DFT results

r²SCAN run on La₄COBr₂ (P-3m1) finished: density = 6.44 g cm⁻³, energy relative to competing phases = 111 meV per atom, cohesion energy = 5.28 eV per atom, density of states at the Fermi energy = 0.63 per eV per atom
r2SCAN with the coupling to phonons run on LiCoB₄ (Cmmm), spin-orbit: if heavy finished: electronic heat capacity coefficient calculated with r2SCAN, after any correction for spin-orbit interaction = 5.02 mJ/(mol K²)
r2SCAN+rVV10 run on K₂Se₂ (P-62m) finished: ΔEf = -1.11 eV per atom
r²SCAN run on ScAlO3 (P63/mmc) finished: volume per atom = 10.3 Å³ per atom [expt.: ScAlO3 (Pnma): volume 9.30 Å³/atom (283 K, diffraction)]
r2SCAN+rVV10 run on LiBe₂GaSe₄ (Pc) finished: bulk modulus B = 61 GPa
HSE06 run on Ba₃Al₂Sb₄ (Pnnm) finished: net magnetization = 0.00 Bohr magnetons per atom
PBEsol run on Cs₂Na₂Se (R-3m) finished: volume per atom = 47.1 Å³ per atom
HSE06 run on Y3InTe6 (Cmc21) finished: calculated direct gap Eg^dir = 1.59 eV
r²SCAN run on TiFeRhAl (F-43m) finished: ΔEf = -0.73 eV per atom
r²SCAN run on AgZn₃(001) surface (Pmmn) finished: work function = 4.22 eV
r²SCAN run on MgGa2SiN4 (I-42m) finished: ε∞ (r2SCAN) = 4.78
HSE06+D3 run on CdTe (R3m) finished: net magnetization = 0.00 Bohr magnetons per atom
r²SCAN run on TlIn (I4₁md) finished: net magnetization = 0.00 Bohr magnetons per atom
G₀W₀@r2SCAN run on Cu₃Ga (I4/mmm), start: r²SCAN finished: G0W0 quasiparticle lifetime of electrons 2 eV above the Fermi level = 17.8 fs, G0W0 electron inelastic mean free path at 2 eV = 19.4 nm, τh at 2 eV (G₀W₀) = 23.8 fs, hole λ_inel (2 eV, G₀W₀) = 5.6 nm, G0W0 electron inelastic mean free path at 5 eV = 4.6 nm
isotropic Eliashberg theory in r2SCAN run on LiTiAlB₆ (P6mm), spin-orbit: if heavy finished: Tc from the isotropic Eliashberg equations using r2SCAN with any SOC correction applied = 2.4 K
r2SCAN+rVV10 run on K₂Mg₃Te₄ (C222) (remark: without LO-TO splitting) finished: highest-frequency Γ mode without LO–TO splitting = 325 cm⁻¹